Simulation summary

Formula & Space group & Functional & Volume [Å³ per atom] & expt. \\
\hline
antifluorite disodium oxide & - & DFT (PBEsol) & 14.0 & volume 14.25 Å³/atom (diffraction) \\
Cu$_2$YRbSb$_2$ & P$\bar{3}$m1 & DFT (r2SCAN) & 26.7 & - \\
InNdTe$_3$ & Cmcm & DFT (r2SCAN) & 31.8 & - \\
NaLi3O2 & Pn-3m & rev-vdW-DF2 & 10.0 & - \\
LiLaSn & F-43m & DFT (PBE) & 32.5 & - \\
K$_3$Nb$_3$O$_{12}$B$_2$ & P31m & DFT (r2SCAN) & 13.3 & volume 13.16 Å³/atom (diffraction) \\
ScAlB$_2$O$_6$ & R$\bar{3}$ & DFT (r2SCAN) & 8.9 & - \\
Sn$_2$Au$_4$K & I4/mcm & DFT (PBE) & 24.6 & Sn2Au4K (I-4c2): volume 22.86 Å³/atom (diffraction) \\
In$_4$Rh$_3$Ge$_3$ & R$\bar{3}$m & DFT (r2SCAN) & 18.8 & - \\
Pd$_2$ScSi$_2$ & I4/mmm & DFT (r2SCAN) & 16.0 & - \\
Ir$_3$BaP$_2$ & P6/mmm & DFT (r2SCAN) & 17.1 & - \\
BiSbCl6 & R3 & HSE06+D3 & 31.3 & - \\
NdCrO4 & I41/amd & DFT (PBEsol) & 14.2 & volume 13.99 Å³/atom (diffraction) \\
HoIrPtSi2 & P4/nmm & DFT (r2SCAN) & 16.6 & - \\
Ni$_2$Th & P4/nmm & DFT (PBE) & 18.0 & Ni2Th (P6/mmm): volume 17.47 Å³/atom (diffraction) \\
YLi$_2$SiN$_3$ & C2/m & DFT (r2SCAN) & 12.1 & - \\
CuBTe2 & I-42d & r2SCAN+rVV10 & 21.4 & - \\
LiSrPtSb & F-43m & DFT (r2SCAN) & 21.0 & - \\
2H-tantalum(IV) sulfide & - & rev-vdW-DF2 & 19.1 & volume 19.18 Å³/atom (diffraction) \\
Sn$_2$GaIrAc & Cmcm & DFT (r2SCAN) & 24.0 & - \\
AgSr$_2$O$_2$Cl & R$\bar{3}$m & DFT (r2SCAN) & 22.2 & - \\
Ba$_{2}$ThP$_{2}$ & P-3m1 & r2SCAN+rVV10 & 36.2 & - \\
K3WP3 & Cmc21 & r2SCAN+rVV10 & 31.1 & - \\
BaAlO$_4$B & Pccn & DFT (r2SCAN) & 15.2 & - \\